KGdSeTe (space group R3m, #160) by DFT-PBE -> average volume per atom 33.4 Å³ per atom
PtNiAl3 (space group P3m1, #156), 16 GPa by CHGNet 0.3.0 (machine-learned potential) -> average volume per atom 13.8 Å³ per atom
NiAs-type MoN (space group P6_3/mmc, #194), (11-20) biaxial strain, ε = -0.8% by SevenNet-l3i5 (machine-learned potential) -> average volume per atom 10.1 Å³ per atom [experimental value: unstrained MoN (P63mc): volume 10.01 Å³/atom (diffraction)]
ordered Mg0.25Hg0.25Zn0.5Te (space group P-4m2, #115) by PBE+D3 -> average volume per atom 30.9 Å³ per atom
Rb3CdNi2F9 (space group P4/mmm, #123) by PBE+U -> average volume per atom 15.6 Å³ per atom
InAlSb2 (space group P-6m2) by DFT-PBEsol -> average volume per atom 30.7 Å³ per atom
Ga3N2As (space group P3m1, #156) by PET-MAD-S 1.6 (machine-learned potential) -> average volume per atom 14.6 Å³ per atom
2H-Si0.5Ge0.5, (10-10) biaxial strain, ε = +1.6% by PET-OMat-S (machine-learned potential) -> average volume per atom 22.5 Å³ per atom
Sr2TiSnO6 (space group Fm-3m, #225), (001) biaxial strain, ε = +2% by rigid-ion Morse (force field) -> average volume per atom 13.0 Å³ per atom
body-centered cubic Ag by DFT-r2SCAN -> average volume per atom 17.4 Å³ per atom [experimental value: Ag (Fm-3m): volume 17.06 Å³/atom (diffraction)]
filled skutterudite EuOs4Sb12 by DFT-r2SCAN -> average volume per atom 24.2 Å³ per atom
RuRhAl2 (space group Pm, #6) by DFT-r2SCAN -> average volume per atom 13.2 Å³ per atom
Sn2C5Si (space group P3m1, #156) by DFT-PBEsol -> average volume per atom 12.2 Å³ per atom
purple plague (AuAl2) (space group Fm-3m, #225), uniaxial [111] strain of +1% by PET-OMAD-S (machine-learned potential) -> average volume per atom 18.1 Å³ per atom [experimental value: unstrained AuAl2 (Fm-3m): volume 18.00 Å³/atom (diffraction)]
TaCuAl10 (space group R-3, #148) by rSCAN -> average volume per atom 15.7 Å³ per atom
LaB6 (space group Pm-3m, #221) by DFT-PBE -> average volume per atom 10.2 Å³ per atom [experimental value: volume 10.26 Å³/atom (diffraction)]